Computed values

C2As2Te in P-3m1, two-dimensional crystal, 1-layer-thick film / PBE+D3(BJ) / average DOS within approximately ±0.2 eV of the Fermi level 0.249 states/eV per atom
InYSc2O6 in R3 / PBEsol (remark: doubtful: it includes the strain energy of another functional's geometry) / enthalpy of formation -3.1 eV/atom
(010) NiPtGeSi surface in P21/m, film 5.3 angstroms in thickness / PBE / average DOS within approximately ±0.2 eV of the Fermi level 0.512 states/eV per atom
Cr2MgS4 in Fd-3m, Pd-for-Cr substitution (Pd_Cr), 25% Pd substitution / HSE06 (remark: doubtful: the moment doesn't fit the electron count, so bands are partly filled on this k-mesh) / theoretical widest DOS gap near the Fermi level E_F 0.684 eV / theoretical energy of the lowest unoccupied state relative to the highest occupied state 0.000 eV / net spin magnetic moment per cell 8.75 μ_B / maximum atom-resolved spin moment 2.854 μ_B
stishovite (SiO2) in P42/mnm, neutral O vacancy, 24-atom cell / HSEsol / theoretical widest DOS gap near the Fermi level E_F 4.924 eV / theoretical energy of the lowest unoccupied state relative to the highest occupied state 4.924 eV; vs experiment: undoped SiO2 (P42/mnm): optical gap = 8.75 eV (single crystal, 290 K, optical absorption threshold)
AgMg in P3m1, neutral Mg monovacancy (V_Mg) (site 6 of 6), 48-atom supercell, Mg-rich conditions / PBE (remark: doubtful: it includes the strain energy of another functional's geometry) / E_f 0.9 eV
HfO2 in Pca21, Cu-for-Hf substitution (Cu_Hf), 1 out of 8 / HSEsol / theoretical widest DOS gap near the Fermi level E_F 3.979 eV / theoretical energy of the lowest unoccupied state relative to the highest occupied state 1.232 eV / net spin magnetic moment per cell 1 μ_B / maximum atom-resolved spin moment 0.424 μ_B; vs experiment: undoped HfO2 (phase not stated): band gap = 5.8 eV
Ga3PAs2 in Imm2, (100) surface, 3.9 Å film / PET-OMat-S (machine-learned potential) / specific surface energy 0.5 J/m2
(11-20) HfSiC2 surface in R3m, film 9.9 angstroms in thickness / PBE / ⟨d_NN⟩ 1.942 Å / distance between the top and bottom atomic planes of the slab 8.647 Å / shortest interatomic distance 1.822 Å
(11-20) PtCrTe2 surface in P-3m1, film 8.3 angstroms in thickness / PBEsol / distance between the top and bottom atomic planes of the slab 6.518 Å
NbZr3HfN5 in Imm2 / MACE-MPA-0 (machine-learned potential) / mean atomic volume 12 Å3/atom
Sb2Te3, sheet, under -2% of biaxial strain in its plane / PW91 / ionization energy 4.8 eV